DFT results

| formula | symmetry | case | method | remark | result | expt. |
|---|---|---|---|---|---|---|
| B1 CeN | - | ε_biax = +0.5% in the (111) plane | LAK | - | density of states within about 0.2 eV of the Fermi level 1.249 states/eV per atom; mean Fermi velocity 2.068 10⁵ m/s; energy relative to the unstrained cell 0.656 meV/atom; mean in-plane stress, positive in tension 1.348 GPa | - |
| Co2Ag3Cu3 | Amm2, #38 | +4.5% shear deformation between [010] and [001] | PBEsol | - | density of states within about 0.2 eV of the Fermi level 1.015 states/eV per atom; spin polarisation near the Fermi level -70.69 %; largest spin moment on one atom 1.538 μB; energy relative to the unstrained cell 6.308 meV/atom; shear stress 3.401 GPa | - |
| Sc3RuCo2Ga3 | P-62m, #189 | - | MS-B86bl | - | density of states within about 0.2 eV of the Fermi level 0.806 states/eV per atom; spin polarisation near the Fermi level -23.57 % | - |
| CuAl2GeO6 | P-3m1, #164 | - | LDA | - | density of states within about 0.2 eV of the Fermi level 0.506 states/eV per atom; largest spin moment on one atom 0.000 μB | - |
| Hf2TiCrN4 | Pmm2, #25 | ε_biax = +0.8% in the (100) plane | r2SCAN | - | density of states within about 0.2 eV of the Fermi level 0.359 states/eV per atom; spin polarisation near the Fermi level -2.24 %; largest spin moment on one atom 2.776 μB | - |
| Ni2Ge | P6_3/mmc, #194 | -0.8% [11-20] uniaxial strain | PBEsol | - | density of states within about 0.2 eV of the Fermi level 0.604 states/eV per atom; energy relative to the unstrained cell 0.365 meV/atom; uniaxial stress, positive in tension -1.135 GPa | - |
| Y2AlCo3 | R-3m, #166 | fixed Y2FeCo3 cell | PBEsol | - | density of states within about 0.2 eV of the Fermi level 1.128 states/eV per atom | - |
| In2Ge5 | R-3m, #166 | - | r2SCAN | doubtful | density of states within about 0.2 eV of the Fermi level 0.418 states/eV per atom | - |
| rock-salt YS | Fm-3m | - | r2SCAN | - | density of states within about 0.2 eV of the Fermi level 0.438 states/eV per atom; mean Fermi velocity 9.032 10⁵ m/s | - |
| Ru4Cu3Ag2 | Imm2 | at 8 GPa | LDA | - | density of states within about 0.2 eV of the Fermi level 0.912 states/eV per atom | - |
| V2CuGa | Ama2 | - | PBEsol | doubtful | density of states within about 0.2 eV of the Fermi level 0.947 states/eV per atom | - |
| InGeP | P63mc | -1.5% biaxial strain in the (11-20) plane | WC | - | density of states within about 0.2 eV of the Fermi level 0.413 states/eV per atom | - |
| Ca3Ga4Si2 | C2/m, #12 | -1% [100] uniaxial strain | PBEsol | - | density of states within about 0.2 eV of the Fermi level 0.306 states/eV per atom; energy relative to the unstrained cell 0.696 meV/atom; uniaxial stress, positive in tension -0.888 GPa | - |
| Ta3Mo5 | Imm2, #44 | +2% equibiaxial strain in (100), other strain components zero | OFR2 | - | density of states within about 0.2 eV of the Fermi level 0.535 states/eV per atom | - |
| Ni | Im-3m | - | PBEsol | - | density of states within about 0.2 eV of the Fermi level 1.867 states/eV per atom; mean Fermi velocity 2.413 10⁵ m/s; spin polarisation near the Fermi level -65.60 %; largest spin moment on one atom 0.579 μB | Ni (Fm-3m): ordered moment 0.6 μB (for Ni, reduced to saturation at 0 K) |
| CeFeGe2 | Cmcm, #63 | - | PBEsol | doubtful: the average over energy may be far from the value at the Fermi level itself, and can even change the other way | density of states within about 0.2 eV of the Fermi level 1.330 states/eV per atom | - |
| NbS | P-6m2, #187 | - | LDA | - | density of states within about 0.2 eV of the Fermi level 0.618 states/eV per atom; mean Fermi velocity 5.585 10⁵ m/s | - |
| Zr4HfSiN2 | P-6m2 | - | LDA | - | density of states within about 0.2 eV of the Fermi level 0.543 states/eV per atom | - |
| TbYIn2Al4 | P4/mmm | - | r2SCAN | - | density of states within about 0.2 eV of the Fermi level 0.421 states/eV per atom; spin polarisation near the Fermi level -20.42 %; shear modulus (Hill average) 58.39 GPa; Young's modulus (Hill average) 137.9 GPa; elastic constant C11 149.4 GPa; elastic constant C12 39.20 GPa | - |
| Ni4FeGa5 | P4/mmm, #123 | fixed Ru4FeGa5 cell | PBEsol | - | density of states within about 0.2 eV of the Fermi level 0.559 states/eV per atom | - |
| YCr2Si2 | I4/mmm, #139 | ε_biax = -1% in the (001) plane | r2SCAN | - | density of states within about 0.2 eV of the Fermi level 0.390 states/eV per atom; largest spin moment on one atom 2.509 μB | - |
| Ca3MgGe6 | Pm, #6 | - | vdW-DF-cx | - | density of states within about 0.2 eV of the Fermi level 0.176 states/eV per atom | - |
| HfZrCuAgSn4 | Pmm2 | - | LDA | - | density of states within about 0.2 eV of the Fermi level 0.486 states/eV per atom | - |
| SrO4 | P2/m, #10 | - | BEEF-vdW | doubtful: a missing or small moment may come from starting with too little spin, or none | density of states within about 0.2 eV of the Fermi level 1.517 states/eV per atom | - |
| Ni3CuInBi | P-6m2 | - | LDA | - | density of states within about 0.2 eV of the Fermi level 0.460 states/eV per atom | - |
| AgSnBi2Te4 | P2/m, #10 | under an applied pressure of 2 GPa | PBEsol+D3(BJ) | doubtful | density of states within about 0.2 eV of the Fermi level 0.565 states/eV per atom | - |
| IrF4 | Fdd2 | -1% biaxial strain in the (100) plane | PBEsol | - | density of states within about 0.2 eV of the Fermi level 0.697 states/eV per atom; spin polarisation near the Fermi level -89.19 %; largest spin moment on one atom 0.657 μB; energy relative to the unstrained cell 0.791 meV/atom; mean in-plane stress, positive in tension -0.501 GPa | - |
| Cr2Co | Fd-3m, #227 | - | WC | - | density of states within about 0.2 eV of the Fermi level 1.060 states/eV per atom | - |
| VAu2 | Immm, #71 | - | WC | not the ground state | density of states within about 0.2 eV of the Fermi level 1.073 states/eV per atom; mean Fermi velocity 2.250 10⁵ m/s; spin polarisation near the Fermi level 69.96 %; largest spin moment on one atom 1.432 μB | - |
| MnPd3Co3Pt | P4mm, #99 | fixed MnFe3Co3Pt cell | optB88-vdW | - | density of states within about 0.2 eV of the Fermi level 1.137 states/eV per atom; spin polarisation near the Fermi level -17.81 %; largest spin moment on one atom 3.009 μB | - |
| La2Mn3ZnSi4 | P-4m2 | - | BEEF-vdW | - | density of states within about 0.2 eV of the Fermi level 0.672 states/eV per atom; spin polarisation near the Fermi level -30.73 %; largest spin moment on one atom 2.993 μB | - |
| AlTi2NbN4 | R3m, #160 | - | TASK | - | density of states within about 0.2 eV of the Fermi level 0.269 states/eV per atom | - |